First-principles data

crystal  symmetry  case  functional  remark  ω_max(Γ) [cm^-1]  experiment
Sc4La  I4/mmm, No. 139  -  SevenNet-l3i5 (machine-learned potential)  without LO-TO splitting  178  -
AgCaSeI  R-3m, No. 166  -  rVV10  without LO-TO splitting  223  -
RhRb4O4  C2/m, No. 12  -  MACE-MPA-0 (machine-learned potential)  without LO-TO splitting  606  -
Co2Si  Fm-3m  -  DFT (PBEsol)  without LO-TO splitting  436  -
PtPbO4  I4_1md, No. 109  -  SevenNet-l3i5 (machine-learned potential)  without LO-TO splitting  619  -
Nb2TaSi2  P4/mbm, No. 127  -  PET-MAD-S 1.6 (machine-learned potential)  without LO-TO splitting  421  -
CdAs2  I4_122, No. 98  -4.5% (110) biaxial strain  DFT (PBEsol)  without LO-TO splitting  265  -
GaCuAg  P-6m2, No. 187  -  hybrid DFT (HSE06)  without LO-TO splitting  198  -
RbTlSe  F-43m, No. 216  -  SevenNet-0 (machine-learned potential)  without LO-TO splitting  90  -
AlAuSc2  P4/mmm, No. 123  -  DFT (r2SCAN)  without LO-TO splitting  270  -
Al3Si2N3O4  I-4m2, No. 119  -  DFT (PBEsol)  without LO-TO splitting  1017  -
InSc3Zn2O8  R-3m, No. 166  -  MACE-MPA-0 (machine-learned potential)  without LO-TO splitting  592  -
8H-ZnS  -  -  DFT (r2SCAN)  without LO-TO splitting  342  ZnS (F-43m): highest zone-centre phonon 278 cm⁻¹ (at 16 K, by Raman scattering)
RuCuGaAl  F-43m  -  MACE-MPA-0 (machine-learned potential)  without LO-TO splitting  276  -
WGeSi  I4mm, No. 107  -  DFT (PBEsol)  without LO-TO splitting  369  -
TaCs3Se2Po2  Fmm2, No. 42  -  DFT (r2SCAN)  without LO-TO splitting  283  -
Sc3Sb2  R-3m  on the lattice of Sc3Bi2  PET-OMAD-S (machine-learned potential)  without LO-TO splitting  267  -
Cu2Pt3  R-3m, No. 166  -  DFT (PBEsol)  without LO-TO splitting  246  -
TiMn2CdO6  R3, No. 146  lattice parameters set to CdMn2SnO6 values  MACE-MPA-0 (machine-learned potential)  without LO-TO splitting  579  -
Pd2NiNb3Ti6  Cmmm, No. 65  +1.12% [100]/[001] shear strain  PET-OMat-S (machine-learned potential)  without LO-TO splitting  252  -
GeS2  P41212  -  DFT (r2SCAN)  without LO-TO splitting  432  -
HfHgBr6  R-3, No. 148  lattice parameters set to HgHfCl6 values  DFT (PBEsol)  without LO-TO splitting  228  -
Na2BeI3Br  Cm, No. 8  lattice parameters set to BeAg2I3Br values  DFT (r2SCAN)  without LO-TO splitting  480  -
Cu2CaO4  I4_1/a, No. 88  -  DFT (r2SCAN)  without LO-TO splitting  688  -
delafossite GaCuO2  R-3m, No. 166  +1% (10-10) biaxial strain  DFT (PBEsol)  without LO-TO splitting  685  unstrained GaCuO2 (rhombohedral delafossite, R-3m): highest zone-centre phonon 729 cm⁻¹ (Raman spectroscopy)
chalcopyrite InAgTe2  -  -  PET-MAD-S 1.6 (machine-learned potential)  without LO-TO splitting  160  highest zone-centre phonon 168 cm⁻¹ (far-infrared reflectivity)
CoNi3Nb2  R-3m, No. 166  -  PET-MAD-S 1.6 (machine-learned potential)  without LO-TO splitting  371  -
MgGeN2  I-42d, No. 122  -  vdW-DF  without LO-TO splitting  655  -
Sn2BaO3  C2/c, No. 15  -  vdW-DF2  without LO-TO splitting  506  -
Al4Rh3Ru  P4/mmm, No. 123  -  MACE-MPA-0 (machine-learned potential)  without LO-TO splitting  367  -
Pt2YLa  Amm2, No. 38  +1.6% (001) biaxial strain  DFT (PBEsol)  without LO-TO splitting  155  -
ScHgRbF6  P312, No. 149  uniaxial [11-20] strain of +2.4%  DFT (r2SCAN)  without LO-TO splitting  478  -